Calculated properties

According to revPBE, B2 ScAg [Pm3̄m, No. 221] has an electronic density of states near the Fermi level (within about 0.2 eV) of 0.851 states/eV per atom, an average vF of 4.366 10⁵ m/s, a free-carrier plasma energy averaged over all directions of 4.979 eV and a product of resistivity and electron mean free path, averaged over directions of 10.35 10⁻¹⁶ Ω m².

At the PW91 level, L12 ScAl₃ shows an electronic density of states near the Fermi level (within about 0.2 eV) of 0.329 states/eV per atom, a G_Hill of 65.94 GPa, a VRH Young's modulus of 157.2 GPa, a C11 of 172.6 GPa, a C12 of 41.42 GPa and a C44 of 66.16 GPa. In the lab, it shows a shear modulus of 68 GPa (L1_2, 298 K) and a Young's modulus of 166 GPa (295 K).

At the revPBE+D3(BJ) level, NaCl-type CdSe (remark: doubtful) shows an electronic density of states near the Fermi level (within about 0.2 eV) of 0.148 states/eV per atom.

According to WC, CdCu₂S₂ [I4/mmm, No. 139] has an electronic density of states near the Fermi level (within about 0.2 eV) of 0.401 states/eV per atom.

According to r2SCAN, Ga2Cu [P-3m1] (on the lattice of Al2Cu) has an electronic density of states near the Fermi level (within about 0.2 eV) of 0.263 states/eV per atom and an average vF of 11.03 10⁵ m/s.

According to PBE, RhRu5 [P-6m2] has an electronic density of states near the Fermi level (within about 0.2 eV) of 0.885 states/eV per atom.

At the PBEsol level, TaNbMo2 [Cmm2] shows an electronic density of states near the Fermi level (within about 0.2 eV) of 0.655 states/eV per atom, an average vF of 6.151 10⁵ m/s, a G_Hill of 84.89 GPa, a VRH Young's modulus of 227.2 GPa, a free-carrier plasma energy averaged over all directions of 7.354 eV and a product of resistivity and electron mean free path, averaged over directions of 7.211 10⁻¹⁶ Ω m².

At the LDA level, PdNiSn2 [P-3m1] shows an electronic density of states near the Fermi level (within about 0.2 eV) of 0.495 states/eV per atom and an average vF of 7.380 10⁵ m/s.

At the PBEsol level, CaAl2Ge2 [P-3m1] shows an electronic density of states near the Fermi level (within about 0.2 eV) of 0.122 states/eV per atom, a free-carrier plasma energy averaged over all directions of 2.030 eV, a c-axis unscreened plasma energy of 1.547 eV, a product of resistivity and electron mean free path, averaged over directions of 63.50 10⁻¹⁶ Ω m², a basal-plane ρλ of 54.91 10⁻¹⁶ Ω m² and a ρ0 × λ (∥ c) of 92.44 10⁻¹⁶ Ω m².

At the PBE level, CsCl-type ScRu (+1% (001) biaxial strain) shows an electronic density of states near the Fermi level (within about 0.2 eV) of 0.960 states/eV per atom, an average vF of 5.047 10⁵ m/s, a strain energy per atom of 2.624 meV atom⁻¹ and an average of the two in-plane principal stresses (tension taken as positive) of 2.485 GPa.

According to RPBE, TiMoGe₄ [P4/mmm, No. 123] has an electronic density of states near the Fermi level (within about 0.2 eV) of 0.376 states/eV per atom.

According to PBEsol, fluorite-type LuH2 [Fm-3m] has an electronic density of states near the Fermi level (within about 0.2 eV) of 0.192 states/eV per atom, an average vF of 7.193 10⁵ m/s and a C44 of 81.71 GPa.